First-principles data

GFN1-xTB (tight binding) run on B₆N₅P (Cm, #8) finished: theoretical energy band gap = 3.73 eV
DFT-LDA run on Sc₂O₂Se (I4/mmm, #139) finished: ΔHf = -3.20 eV per atom
HSE03 run on Sc₂InN₃ (P3̄m1, #164), biaxially strained by +1.2% in the (0001) plane finished: theoretical energy band gap = 2.01 eV
PET-OMat-S (machine-learned potential) run on Ba2SnTiO6 (P4/mmm) finished: volume = 13.9 A^3/atom
r2SCAN meta-GGA run on Mg2CdZn3O6 (Pmmm), +0.8% biaxial strain in the (001) plane finished: distance from O to its farthest first-shell neighbor = 2.303 Å, ε⊥ (normal to the (001) plane) = -0.570 %
DFT (PBE) run on paramelaconite (Cu₄O₃) finished: volume = 12.4 A^3/atom; vs lab value: volume 12.09 Å³/atom (diffraction)
DFT (PBE) run on TaSbO₅ (Pm, #6), biaxially strained by +0.8% in the (100) plane finished: theoretical energy band gap = 1.34 eV
DFT (PBEsol) run on Fe₃Ni₃AlSb (Amm2, #38) finished: distance from Al to its farthest first-shell neighbor = 2.617 Å
PET-OMAD-S (machine-learned potential) run on HfZrC2 (P4/mmm), -4.5% uniaxial strain along [100] finished: volume = 12.2 A^3/atom
DFT (PBE) run on LiFeF₄ (I4₁/amd, #141), pressurized to 7.5 GPa (remark: not the ground state) finished: volume = 10.5 A^3/atom
DFT (PBE) run on ordered Zr₀.₃₇₅Ti₀.₆₂₅Si (Pmm2, #25) finished: ΔHf = -0.53 eV per atom
DFT (PBEsol) run on wurtzite GaN (P63mc), at 8 GPa finished: static k value = 9.8; vs lab value: GaN (P63mc) at ambient pressure: static permittivity 8.9 (300 K)
WC run on Li₂BiVO₆ (P4/m, #83), cell parameters taken from Li₂BiNbO₆ (remark: doubtful) finished: DOS near EF (about ±0.2 eV) = 0.207 states/eV per atom
GFN1-xTB (tight binding) run on Ge₇Si₅ (Cm, #8), (001)-plane biaxial strain: -3.6%, cell clamped out of plane finished: energy relative to the unstrained structure = 37.14 meV per atom, half-trace of the in-plane stress tensor (compression negative) = -7.668 GPa
GFN1-xTB (tight binding) run on tistarite (titanium sesquioxide), (101̄0)-plane biaxial strain: +1%, cell clamped out of plane finished: DOS near EF (about ±0.2 eV) = 1.875 states/eV per atom, energy relative to the unstrained structure = 2.451 meV per atom, half-trace of the in-plane stress tensor (compression negative) = 3.013 GPa
r2SCAN+rVV10 run on orthorhombic thallium(I) iodide finished: ΔHf = -0.92 eV per atom; vs lab value: formation enthalpy -31.1 kcal/mol (298 K)
DFT (PBEsol) run on antiperovskite Sc₃SnC finished: theoretical density = 4.890 g/cm³, mean nearest-neighbour (NN) spacing = 2.428 Å, cell length a = 4.484 Å, average Sc-site bond length (2 nearest neighbors) = 2.242 Å; vs lab value: a = 4.516 Å (cubic antiperovskite)
DFT-LDA run on Cd2Hg2ZnSe5 (Imm2) finished: GH = 13.84 GPa, Young's modulus E in the Hill approximation = 38.68 GPa, isotropic Poisson ratio (VRH) = 0.397, longitudinal sound speed in the polycrystalline material = 3.466 km/s, shear sound speed (polycrystalline) = 1.431 km/s, Debye characteristic temperature from elastic data = 161.3 K
DFT (PBE) run on Cu₃Al₅ (Pm, #6), +2% uniaxial deformation along [100], cell otherwise fixed (remark: doubtful) finished: energy relative to the unstrained structure = 2.891 meV per atom
DFT (PBEsol) run on Bi₂FeAlO₆ (R3, #146), biaxially strained by +2% in the (0001) plane (remark: not the ground state) finished: largest atomic spin magnetic moment = 3.945 Bohr magnetons, half-trace of the in-plane stress tensor (compression negative) = 6.521 GPa
PET-OMat-S (machine-learned potential) run on HfMoTi₂O₈ (Pmmm, #47) finished: volume = 11.6 A^3/atom
DFT (PBEsol) run on TiAl (titanium aluminide) (P3m1, #156) finished: theoretical energy band gap = 0.00 eV; vs lab value: TiAl (phase not stated): band gap 0 eV (metallic, no gap)
r2SCAN+D3(BJ) run on ordered Mg₀.₅Zn₀.₅SnO₃ (R3, #146) finished: mh* (harmonic average over directions) = 2.079 m0
PET-OMat-S (machine-learned potential) run on MnNiP (P6̄2m, #189), biaxially strained by -0.8% in the (0001) plane finished: volume = 11.3 A^3/atom
DFT-LDA run on TaVO₅ (I4mm, #107), cell parameters taken from TaNbO₅ (remark: doubtful: the gap is so narrow that the bands may be crossed or inverted) finished: theoretical energy band gap = 0.02 eV
PET-MAD-S 1.6+D3(BJ) (machine-learned potential) run on ordered In₀.₅Ga₀.₅As (P3m1, #156), cell parameters taken from InGaP₂ (remark: without LO-TO splitting) finished: maximum zone-center phonon frequency (no LO-TO splitting) = 291 1/cm
rev-vdW-DF2 run on CrFeBr4 (Cm) finished: magnetic moment per atom = 1.31 μ_B/atom
r2SCAN meta-GGA run on ZrTi₂N₃ (P3̄m1, #164), pressurized to 7.5 GPa finished: volume = 10.1 A^3/atom
DFT (PBEsol) run on ordered Sc₀.₇₅Al₀.₂₅N (I4/mmm, #139), (001)-plane biaxial strain: +1%, cell clamped out of plane finished: energy relative to the unstrained structure = 3.097 meV per atom, half-trace of the in-plane stress tensor (compression negative) = 4.849 GPa
DFT (PBE) run on MnFeCoPd (Amm2, #38), biaxially strained by -3% in the (001) plane finished: distance from Mn to its farthest first-shell neighbor = 3.053 Å, ε⊥ (normal to the (001) plane) = 2.353 %
DFT (PBEsol) run on Fe2AsI (P-6m2), on the lattice of Fe2AsBr finished: magnetic moment per atom = 0.85 μ_B/atom
HSEsol run on MoReTe₄ (P6̄m2, #187), pressurized to 3 GPa finished: magnetic moment per atom = 0.17 μ_B/atom